compound, symmetry, system, theory, result, experimental value
Ga2SbP, "P-4m2, #115", -, r²SCAN+rVV10, elongation of the equilibrium shape 1; flatness of the equilibrium shape 1.03; share of the equilibrium shape on its main form of face 55 %; mean surface energy of the equilibrium shape 0.75 J/m²; formation energy of a 5 nm particle -0.139 eV per atom; sphericity of the equilibrium shape 0.93, -
Ta2Mo2C3, "C2/m, #12", -, PBEsol, bulk modulus 250 GPa, -
Sr7Cu16VO24, "P1, #1", -, r²SCAN+U, shear modulus 41 GPa; Young's modulus 108 GPa, -
LuCu4Al7O16, "P2/m, #10", -, r²SCAN+U, volume 9.8 Å³/atom, -
Zr5Sn3C, "P63/mcm, #193", -, r2SCAN, shear modulus 76 GPa; Young's modulus 189 GPa, -
Li24RuNb7O32, "R3m, #160", -, r2SCAN, formation energy -2.52 eV/atom, -
TaPd9Sn2, P4/mmm, interstitial H, r2SCAN, binding energy of one added H atom -0.21 eV; volume that one added H atom takes up 2.4 Å³; change of the cell's net moment with one H atom added 0.00 μB, -
YPdCd2, Cmcm, (010) surface, r2SCAN, work function 3.34 eV, -
MgRh3, Pm-3m, -, r2SCAN, calculated band gap 0.00 eV, -
LiMgN, Pnma, -, HSE06, calculated band gap 3.48 eV, "LiMgN (alloy, Fm-3m): band gap = 3.2 eV (photoacoustic spectroscopy)"
Ba15FeP48, P1, -, r²SCAN+rVV10, formation energy -0.76 eV/atom, -
AgCdInS3, "C2221, #20", -, r²SCAN+rVV10, density 4.87 g/cm³; energy above competing phases 7 meV/atom; cohesive energy 3.36 eV/atom, -